Simulation summary

| compound | symmetry | case | theory | remark | result | experiment |
|---|---|---|---|---|---|---|
| trigonal Mg2CdZn3O6 | P3m1, no. 156 | (11-20) in-plane biaxial strain of +2.4% | PET-OMat-S (machine-learned potential) | - | atomic volume 10.9 Å^3/atom | - |
| orthorhombic ordered Hf0.75Ti0.25B | Cmmm, no. 65 | in the unit cell of Hf3TiC4 | DFT-r2SCAN | - | calculated VBM–CBM gap 0.00 eV | - |
| fcc tin | - | - | revTPSS | - | density of states N(E) averaged over approximately E_F ± 0.2 eV 0.523 states/eV per atom; average v_F 15.44 10⁵ m/s | - |
| orthorhombic VSbO5 | Amm2, no. 38 | +4.5% shear deformation between [001] and [010] | DFT (LDA) | doubtful | ⟨d_NN⟩ 1.801 angstrom; minimum first-shell distance around Sb 1.856 angstrom | - |
| anatase titanium dioxide | I41/amd, no. 141 | +1% uniaxial deformation along [110], cell otherwise fixed | GFN1-xTB (tight binding) | - | calculated minimum direct band gap 1.763 eV | unstrained TiO2 (anatase, I41/amd): smallest direct gap = 3.98 eV (experiment quoted from earlier work) |
| monoclinic InScO3 | C2/m, no. 12 | under 10 GPa pressure | DFT-PBEsol | - | longest center-to-vertex distance in the O coordination polyhedron 2.375 angstrom; relative change in volume ΔV/V_0 -5.827 % | - |
| LiCuF2 | P4/mmm | - | DFT-PBE | - | length of lattice vector a 3.275 angstrom; c-axis length 4.134 angstrom; crystallographic density D_x 4.063 g cm⁻³; ⟨d_NN⟩ 2.067 angstrom | - |
| orthorhombic ordered Sn0.5Ge0.5TiO4 | Pmmm, no. 47 | +1.6% uniaxial deformation along [001], cell otherwise fixed | DFT-PBEsol | - | electron effective mass m* 0.50 m_0 | - |
| Tl3AsSe2S | Cm | +2.25% biaxial strain in the (001) plane, other dimensions held | DFT-PBEsol | - | ⟨d_NN⟩ 2.645 angstrom; minimum first-shell distance around As 2.254 angstrom; longest center-to-vertex distance in the As coordination polyhedron 2.430 angstrom | - |
| rhombohedral W2MoN3 | R32, no. 155 | ordering with R32 symmetry, 42% of pairs unlike | DFT-PBEsol | - | density of states N(E) averaged over approximately E_F ± 0.4 eV 0.531 states/eV per atom; E − E(R32 order, 67% unlike pairs) -2.409 meV atom⁻¹ | - |
| Bi2Sb2Se3STe2 | Pm | +1.5% shear strain between [100] and [010] | PBE+D3(BJ) | - | calculated minimum direct band gap 0.541 eV | - |
| Zn3HgTe4 | P-43m | at 2 GPa | HSE06@PBE | - | calculated minimum direct band gap 1.713 eV | - |
| orthorhombic dicobalt germanide (Co2Ge) | Pnma, no. 62 | - | vdW-DF-cx | - | magnetic moment 0.23 Bohr magnetons per atom | - |
| Ag2CuIn | P3m1 | at 6 GPa | DFT-PBE | - | calculated VBM–CBM gap 0.00 eV | - |
| cubic LaAlO3 | Pm-3m | at 9 GPa | HSE06@PBE | - | calculated VBM–CBM gap 5.29 eV | LaAlO3 (perovskite) at ambient pressure: band gap = 5.6 eV (d-state bandgap) |
| wurtzite zinc sulfide | P63mc, no. 186 | - | DFT-PBE | - | harmonic average of the effective mass of holes over crystal directions 0.449 m_0 | hole mass = 1.4 m_e (along c, top) |